## Na₂HPO₃·5H₂O [Pmn2₁]
DFT-HSE06 results
calculated energy band gap: 7.18 eV

## MoO₃ (molybdenum oxide) [Pc]
r2SCAN+rVV10 results
calculated direct gap E_g^dir: 1.46 eV
experimental value: MoO3 (orthorhombic alpha-MoO3, Pnma): smallest direct gap 3.2 eV (nanostructure, diffuse reflectance spectroscopy)

## CsNa(BH₄)₂ [R-3m]
DFT-r2SCAN results
m_n* parallel to the (001) plane: 0.86 m0
electron effective mass along c: 0.77 m0

## TaPd5As [P4/mmm]
DFT-r2SCAN results
real part of the dielectric function at 633 nm: 5.1
imaginary relative permittivity (2nk) at 633 nm: 34

## WMoO₆ (tungsten molybdenum oxide) [P2₁/c]
DFT-r2SCAN results
electron effective mass m*: 0.30 m0

## VCo₅Ga₂ intermetallic [I4/mmm]
DFT-r2SCAN results
nearest-neighbour spacing d(Co–Co): 2.44 Å
shortest V–Co distance: 2.44 Å
shortest Co–Ga distance: 2.50 Å

## LiFe(SO₄)(OH) [P2₁/c]
r2SCAN+U results
net magnetic moment μ: 0.00 μB/atom

## Ag3(PO4)2 [P21/c]
DFT-r2SCAN results
heat of formation: -1.37 eV/atom